Computed values

carbon [Fmmm, No. 69], O at a substitutional site, site fraction 1/48 by r²SCAN+rVV10 (remark: doubtful) -> net spin moment of the cell 0.222 μB, largest spin moment on one atom 0.027 μB
In4Se3S, sheet by LAK (remark: doubtful: it includes the strain energy of another functional's geometry) -> formation energy -0.72 eV per atom
SiGe [P-6m2], N substituting for Ge, under +0.8% of biaxial strain in the (0001) plane, 1 in 18 by DFT (PBE) (remark: doubtful: it includes the strain energy of another functional's geometry) -> substitution energy 1.51 eV
Zr4AlPb [P-6m2] by EAM (force field) -> elastic constant C44 5.79 GPa, Poisson's ratio (Hill average) 0.447, longitudinal speed of sound in a polycrystal 4.228 km/s, transverse speed of sound in a polycrystal 1.315 km/s, elastic Debye temperature 152.5 K
FeNiSi4 [R-3m], (11-20) surface, 7.6 Å film by PET-OMat-S (machine-learned potential) -> surface energy 1.48 J/m²
ordered SnPtS<sub>2</sub>Te<sub>0.5</sub>Se<sub>1.5</sub>, freestanding sheet by HSEsol (remark: doubtful) -> ionization energy 5.74 eV
BAl3P2As2 [P3m1], neutral As-on-Al antisite (next to 4 As), 32-atom cell, from the pure elements by DFT-LDA (remark: doubtful) -> formation energy 2.24 eV
ordered In<sub>0.5</sub>Al<sub>0.5</sub>ScO<sub>3</sub> [R3, No. 146] by DFT (PBEsol) -> formation energy -2.98 eV per atom
potassium tetraoxorhenate(VII) [C2/c, No. 15], neutral H interstitial, supercell size: 24 atoms by DFT-LDA -> net spin moment of the cell 1 μB
CoCu [Pmmn, No. 59] by MEAM (force field) -> volume 11.7 Å³ per atom
ordered GaSe<sub>0.5</sub>S<sub>0.5</sub>, freestanding sheet by HSE06+D3(BJ) (remark: doubtful) -> ionization energy 6.68 eV
InGa3P3As [Amm2] by PBE0@PBE -> calculated band gap 1.84 eV
GaAlP2 [P-4m2], neutral Al-on-Ga antisite, 32-atom cell, from the pure elements by DFT (PBEsol) (remark: doubtful: it includes the strain energy of another functional's geometry) -> formation energy -0.35 eV
TiMo<sub>4</sub> [I4/m, No. 87] by EAM (force field) -> volume 15.9 Å³ per atom
CoNiSi<sub>2</sub>(010) surface [Pmn2<sub>1</sub>, No. 31], t<sub>film</sub> = 5.1 Å by WC -> work function 4.89 eV
LiCuBr<sub>2</sub>(100) surface [Pmn2<sub>1</sub>, No. 31], t<sub>film</sub> = 8.0 Å by DFT (PBE) -> calculated band gap 2.13 eV
TaMoN<sub>2</sub> [P-3m1, No. 164], neutral C interstitial, supercell size: 36 atoms by DFT (PBE) -> largest shift of a host atom 0.883 Å
θ-aluminium oxide, Ga atom occupying an Al lattice site (6-fold site), site fraction 1/12 by vdW-DF-C09 (remark: doubtful: it includes the strain energy of another functional's geometry) -> substitution energy 3.12 eV
ordered Ge<sub>1.5</sub>Si<sub>1.5</sub>N<sub>4</sub> [Cc, No. 9] by DFT-LDA (remark: doubtful: it includes the strain energy of another functional's geometry) -> formation energy -0.95 eV per atom
InScGaAlO6 [R3] by DFT-LDA -> density 5.708 g/cm³, mean distance to the nearest neighbour 1.932 Å, lattice constant a 5.073 Å, lattice constant c 13.80 Å, mean distance from Ga to its 6 nearest neighbours 1.991 Å, mean distance from Sc to its 6 nearest neighbours 2.096 Å
MnCo(11-20) surface [P-6m2, No. 187], t<sub>film</sub> = 4.9 Å by SevenNet-l3i5 (machine-learned potential) -> surface energy 2.57 J/m²
TaMo<sub>7</sub>N<sub>8</sub> [P3m1, No. 156], neutral N-site vacancy (site 4 of 4), relative to the pure elements, supercell of 32 atoms by DFT (PBE) -> formation energy 1.62 eV
RbAuIBr<sub>2</sub> [P-1, No. 2], neutral native Rb interstitial, supercell size: 30 atoms by r2SCAN meta-GGA -> largest shift of a host atom 1.930 Å
ordered Zr<sub>0.5</sub>Ti<sub>0.5</sub>Si(100) surface [Pmn2<sub>1</sub>, No. 31], t<sub>film</sub> = 7.4 Å by DFT (PBEsol) -> density of states within about 0.2 eV of the Fermi level 0.592 states/eV per atom
3R-tungsten disulphide [R3m, No. 160], freestanding sheet, 2-layer slab by PBE+D3(BJ) (remark: doubtful) -> ionization energy 5.19 eV; vs experimental value: WS2 (R3m): ionisation energy 5.74 eV (film, 1 layer)
hcp nickel(0001) surface, t<sub>film</sub> = 8.2 Å by DFT (PBE) -> work function 5.09 eV; vs experimental value: Ni (Fm-3m): work function 5.35 eV
ordered Sb<sub>2</sub>Se<sub>0.5</sub>S<sub>0.5</sub>Te<sub>2</sub> [Pm, No. 6], freestanding sheet, 1L by DFT-LDA -> calculated band gap 0.70 eV
ordered W<sub>0.5</sub>Mo<sub>0.5</sub>Si<sub>2</sub>(100) surface [C2/m, No. 12], t<sub>film</sub> = 7.9 Å by SevenNet-0 (machine-learned potential) -> surface energy 1.23 J/m²
Zr<sub>2</sub>CN [P4/mmm, No. 123], neutral Zr-site vacancy (next to 2 C and 4 N), relative to the pure elements, supercell of 32 atoms by DFT (PBEsol) -> formation energy 5.59 eV
Ti3Ta3Al2C4 [P-3m1], neutral Ti interstitial, 48-atom cell by DFT (PBEsol) -> density of states within about 0.4 eV of the Fermi level 0.356 states/eV per atom
Hf2ZrSnO8 [I-42m] by r2SCAN meta-GGA -> hole mass (harmonic mean over directions) 1.609 m_e
ordered CoGe<sub>0.5</sub>Si<sub>0.5</sub>(100) surface [P2<sub>1</sub>, No. 4], t<sub>film</sub> = 8.9 Å by DFT-LDA -> work function 4.82 eV